Calculated properties

magnesium beryllium telluride MgBe<sub>2</sub>Te<sub>3</sub> (Cc) | r2SCAN and r2SCAN+rVV10 (remark: signs depend on the cell's orientation) | Pockels coefficient (r23) -0.31 pm/V | Pockels coefficient (r62) 0.29 pm/V | Pockels coefficient (r21) 0.27 pm/V | Pockels coefficient (r13) -0.25 pm/V | Pockels coefficient (r11) -0.25 pm/V | Pockels coefficient (r51) -0.22 pm/V
I41/amd BaCu2O2(001) on Pnma PrScO3(101) | r2SCAN+rVV10 | interface dipole 0.28 eV
Cu2TeS3 (Cc) | r2SCAN | hole polaron mass 1.8 m_e
cubic C(111) on Si(111) | r2SCAN+rVV10 with HSE06 band edges (remark: this method missed its lab check) | valence offset (film less substrate) -1.05 eV [expt.: C on Si: Schottky barrier for holes = 0.45 eV (298 K, mechanically exfoliated graphene contact, p-type Si, approximate)]
CoPt<sub>2</sub> intermetallic (Cmcm) | r2SCAN | mean Bader charge (Co) 0.68 e | mean Bader charge (Pt) -0.34 e
YMg2Au (Cmcm) | r2SCAN | field gradient Vzz (Au) 6.83 ×10²¹ V/m² | field gradient's asymmetry (Au) 0.33 | quadrupole coupling size (Au) 90.3 MHz | highest NQR line (Au) 45.9 MHz
a-Zr<sub>75</sub>N<sub>25</sub> (at.%) | r2SCAN (remark: a learned potential made the glass) | Young's modulus 117.133 GPa
strontium copper antimonide SrCuSb (P6<sub>3</sub>/mmc) | GW (G₀W₀@HSE06) | computed least direct gap 1.28 eV
zinc indium chromium oxide ZnIn<sub>2</sub>CrO<sub>6</sub> (P1) | r2SCAN + spin-orbit coupling | orbital moments (spins along [1 −0.95 0.15], Cr) -0.038 μB | orbital moments (spins along [0.77 1 0.66], Cr) -0.034 μB
Sc<sub>4</sub>CoZn intermetallic (F-43m) | r2SCAN | electrons outside the atoms per formula unit 0.28
tetragonal YMn₂Si₂C (#123) | r2SCAN + spin-orbit coupling | magnetic anisotropy constant 0.12 MJ/m³ | magnetic anisotropy energy 0.030 meV per magnetic atom
lutetium tungsten oxide Lu<sub>2</sub>WO<sub>6</sub> (P2/c), tungsten-on-lutetium antisite, 4g position, fractional coordinates 0.3, 0.32, 0.92, growth environment where the defect forms most readily | r2SCAN with HSE06 band edges (remark: further charges may be stable) | formation energy with Fermi level in mid gap -2.11 eV
manganese nitride MnN (P-1) | r2SCAN + spin-orbit coupling | magnetic anisotropy constant 0.49 MJ/m³ | magnetic anisotropy energy 0.070 meV per magnetic atom
calcium tin arsenide Ca<sub>4</sub>SnAs (P4/mmm) | r2SCAN | states at the Fermi level 0.26 per eV per atom
Ba<sub>2</sub>Au<sub>2</sub>Zn<sub>15</sub> intermetallic (R-3m) | r2SCAN | field gradient Vzz (Au) 10.3 ×10²¹ V/m² | field gradient's asymmetry (Au) 0.00 | quadrupole coupling size (Au) 137 MHz | highest NQR line (Au) 68.4 MHz
Ag<sub>3</sub>AsO<sub>4</sub> (C2/c) | GW (G₀W₀@r2SCAN) | computed least direct gap 2.10 eV | computed band gap with spin-orbit coupling 1.58 eV | computed least direct gap with spin-orbit coupling 2.08 eV [expt.: Ag3AsO4 (P-43n): optical gap = 1.55 eV (from a Tauc plot for direct transitions, at an unstated temperature, by diffuse reflectance, on a powder), band gap = 1.6 eV (powder)]